First-principles data

With PBEsol, we obtain for Ag4BrCl3 [Pm-3m, #221] a volume of 21 Å³/atom.

With r²SCAN, we obtain for K [Fm-3m] a volume of 77 Å³/atom. Experimentally, K (Im-3m) has a volume of 71.77 Å³/atom (66 K, diffraction).

With PBEsol, we obtain for wurtzite HgSe [P63mc] a volume of 29 Å³/atom. Experiment gives HgSe (F-43m) a volume of 28.07 Å³/atom (diffraction).

With PBEsol, we obtain for CaC2 [I4/mmm] (at 15 GPa) a volume of 13 Å³/atom. Measurements on CaC2 (P-1) at ambient pressure find a volume of 16.32 Å³/atom (diffraction).

With PBEsol, we obtain for CrB-type CaSi [Cmcm, #63] (at a pressure of 8 GPa) a volume of 21 Å³/atom. When CaSi (Cmcm) at ambient pressure is measured, the volume is 24.22 Å³/atom (diffraction).

With PBEsol, we obtain for CsRbF2 [P4/mmm, #123] a volume of 24 Å³/atom.

Calculations on In [I4/mmm] with rSCAN yield a volume of 26 Å³/atom. Experimentally, it has a volume of 26.14 Å³/atom (diffraction).

Calculations on Zr2P2S [P-3m1, #164] with PBEsol (remark: doubtful: it relaxed to a cell whose proportions differ from the given one's by over 8%) yield a volume of 18 Å³/atom.

Calculations on AuCd-type MoPt with PBEsol yield a volume of 15 Å³/atom.

Calculations on CuAu-ordered GaAlAs2 [P-4m2] (+2.4% biaxial strain in the (110) plane) with rev-vdW-DF2 yield a volume of 24 Å³/atom.

Calculations on CrB-type BaPb [Cmcm, #63] with PBEsol yield a volume of 40 Å³/atom.

With PET-OMAD-S (machine-learned potential), we obtain for ZnInGaSe4 [I-4] a volume of 25 Å³/atom.

With PET-OMAD-S (machine-learned potential), we obtain for rutile-type RuO2 (at a pressure of 3 GPa) a volume of 10 Å³/atom. Experimentally, RuO2 (P42/mnm) at ambient pressure has a volume of 10.46 Å³/atom (diffraction).

Calculations on GaB2N2P [I-4m2, #119] (biaxially strained by +1.2% in the (001) plane) with LDA yield a volume of 10 Å³/atom.

Calculations on L21 ScNi2Sn with LDA yield a volume of 14 Å³/atom. As measured, it has a volume of 15.10 Å³/atom (diffraction).

With PBE, we obtain for rock-salt YAs [Fm-3m, #225] a volume of 25 Å³/atom. In experiments on it, the volume is 24.21 Å³/atom (diffraction).

With GFN1-xTB (tight binding), we obtain for ZB InP (at a pressure of 3 GPa) a volume of 26 Å³/atom. In the lab, InP (F-43m) at ambient pressure shows a volume of 25.27 Å³/atom (diffraction).

Calculations on 2H-MoSSe [P6_3mc, #186] with rev-vdW-DF2 yield a volume of 19 Å³/atom.

Calculations on WC-type NbN with PBE yield a volume of 11 Å³/atom. As measured, it has a volume of 10.44 Å³/atom (diffraction).

Calculations on CaCS3 [R-3c, #167] with PBEsol yield a volume of 22 Å³/atom.

With PET-OMAD-S (machine-learned potential), we obtain for GeSi3 [P-4m2] (+1.2% biaxial strain in the (110) plane) a volume of 21 Å³/atom.

Calculations on zircon-type LuVO4 (at a pressure of 3 GPa) with PBEsol yield a volume of 12 Å³/atom. In experiments on LuVO4 (I41/amd) at ambient pressure, the volume is 12.80 Å³/atom (298 K, diffraction).

With r²SCAN+D3(BJ), we obtain for zinc-blende GaAs [F-43m] (-2% biaxial strain in the (001) plane) a volume of 22 Å³/atom. When unstrained GaAs (F-43m) is measured, the volume is 22.59 Å³/atom (diffraction).

Calculations on TaAgCuAl [P4mm] with SevenNet-0 (machine-learned potential) (remark: doubtful: it relaxed to a cell whose proportions differ from the given one's by over 8%) yield a volume of 15 Å³/atom.